Task: estimate the HSE12s+SOC result for SnPbGe3Si3 (space group Pm).
Answer: computed E_gap 0.00 eV

Q: What does hybrid DFT (HSE06) give for CdRuSrH6 (space group Cm)?
A: The computed E_gap is 3.51 eV.

Task: estimate the hybrid DFT (HSE06) result for InHgCsBr6 (space group P312).
Answer: computed E_gap 3.37 eV

Q: What does B1WC give for wurtzite-derived Zn2PN3?
A: The computed E_gap is 4.04 eV.
As measured, Zn2PN3 (Cmc21) has a band gap of 4.2 eV (powder, N K-edge X-ray emission and absorption spectroscopy).

Q: What does AM05 give for wurtzite CdTe (space group P63mc)?
A: The computed E_gap is 0.74 eV.
In the lab, CdTe (P63mc) shows a band gap of 1.47 eV (film, UV-Vis absorption).

Q: What does v2-sregTM give for Sc3NiCu2 (space group Cmmm) (at 8 GPa)?
A: The computed E_gap is 0.00 eV.

Q: What does r2SCAN0 give for rocksalt MgTe?
A: The computed E_gap is 2.06 eV.
Experimentally, MgTe (phase not stated) has a band gap of 3.5 eV (approximate).

Task: estimate the hybrid DFT (HSE06) result for Hg3SnSe2Te2 (space group Fmm2) (constrained to the SnPb3Se2Te2 lattice).
Answer: computed E_gap 0.00 eV

Task: estimate the rVV10 result for CdPt5 (space group C2/m).
Answer: computed E_gap 0.00 eV

Q: What does HSEsol give for TiZrHf2O8 (space group Cmm2) (+2.4% (001) biaxial strain, out-of-plane dimension fixed)?
A: The computed E_gap is 4.21 eV.

Q: What does DFT (r2SCAN) give for Ag2ZnSiO4 (space group I-42m)?
A: The computed E_gap is 0.94 eV.

Task: estimate the hybrid DFT (HSE06) result for SnAlAgS4 (space group I-4) (+0.8% biaxial strain parallel to (001)).
Answer: computed E_gap 2.75 eV

Q: What does rVV10 give for Hf2Sn3S4Se6 (space group P3m1)?
A: The computed E_gap is 0.40 eV.

Task: estimate the HISS result for RhPSe (space group P2_13).
Answer: computed E_gap 2.27 eV

Q: What does GW (G0W0@PBE) give for H4PbNCl3 (space group R3) (under 4 GPa pressure)?
A: The computed E_gap is 3.85 eV.

Task: estimate the HSEsol result for SrAgSn (space group Imm2).
Answer: computed E_gap 0.00 eV

Q: What does DFT-PBEsol give for orthorhombic OsB2 (space group Pmmn)?
A: The computed E_gap is 0.00 eV.
In experiments on OsB2 (Pmmn), the band gap is 0 eV (orthorhombic, metallic, no gap).

Q: What does HISS give for Ga3Fe (space group P4_2/mnm) (constrained to the OsGa3 lattice)?
A: The computed E_gap is 0.84 eV.

Task: estimate the hybrid DFT (HSE06) result for NbWC (space group P4/nmm).
Answer: computed E_gap 0.00 eV

Task: estimate the BEEF-vdW result for B11 TiAg (space group P4/nmm).
Answer: computed E_gap 0.00 eV

Task: estimate the hybrid DFT (HSE06) result for PbLaCsF6 (space group P3).
Answer: computed E_gap 6.66 eV

Q: What does HSE06+D3(BJ) give for BSe (space group R-3m)?
A: The computed E_gap is 2.46 eV.

Q: What does HISS+SOC give for AlScO3 (space group Pmc2_1) (constrained to the YAlO3 lattice)?
A: The computed E_gap is 6.10 eV.

Task: estimate the GW (G0W0@HSE06) result for In2Ca2I3Cl3 (space group Cm).
Answer: computed E_gap 4.66 eV

Task: estimate the DFT (r2SCAN) result for AlTaO4 (space group C2/c) (remark: doubtful).
Answer: computed E_gap 4.17 eV

Q: What does hybrid DFT (HSE06) give for Ta3NbW2C3 (space group P3m1)?
A: The computed E_gap is 0.00 eV.

Q: What does HSE06+D3(BJ) give for AlAsSe3 (space group C2/m)?
A: The computed E_gap is 1.60 eV.

Task: estimate the GW (G0W0@LDA) result for 1T-HfS2 (space group P-3m1) (-4.5% uniaxial strain along [11-20], other dimensions held).
Answer: computed E_gap 1.52 eV
When unstrained HfS2 (P-3m1) is measured, the band gap is 1.96 eV.

Task: estimate the B3PW91 result for SrS2 (space group C2/c).
Answer: computed E_gap 2.93 eV
Experimentally, SrS2 (C2/c) has a band gap of 2.47 eV (nanostructure, diffuse reflectance).

Task: estimate the hybrid DFT (HSE06) result for NaPt2Se3 (space group R-3m).
Answer: computed E_gap 1.47 eV

Task: estimate the hybrid DFT (HSE06) result for InAl3AsBi3 (space group Amm2).
Answer: computed E_gap 0.00 eV

Q: What does hybrid DFT (HSE06) give for Pd3PtW2 (space group Pmm2) (constrained to the Nb2PtPd3 lattice)?
A: The computed E_gap is 0.00 eV.